SmZn12 (I4/mmm): calculated and measured properties

Volume
- calculated, DFT (r2SCAN): 15.25 Å³/atom
- experiment: 15.98 Å³/atom (diffraction)